First-principles data

1. tungsten(VI) chloride (WCl<sub>6</sub>) (R-3), external pressure of 8 GPa: rVV10 volume 20.2 Å³ per atom; vs lab value: WCl6 (R-3) at ambient pressure: volume = 25.50 Å³/atom (diffraction)
2. FeNi<sub>2</sub>MgN (P4/mmm): HSE volume 11.4 Å³ per atom